Calculated properties

Formula	Space group	Case	experimental value	Theory	Remark	Result
MgHg2S3	Imm2	(010) surface, 6.1 Å thick layer	-	revTPSS	doubtful: it includes the strain energy of another functional's geometry	surface energy 0.2 J/m2
HfZrS2Te2	-	Sb substituting for Te in a sheet, 12.5% Sb	-	hybrid DFT (HSE06)	doubtful	work function 5.4 eV
OsGa2	Fddd	Al substituting for Ga, 1 in 24	-	r2SCAN+D3(BJ)+SOC	doubtful: it includes the strain energy of another functional's geometry	substitution energy -0.6 eV
orthorhombic PdS2	-	2D form, 1-layer	bulk PdS2 (Pbca): band gap = 0.7 eV	r2SCAN+rVV10	-	calculated band gap 1.4 eV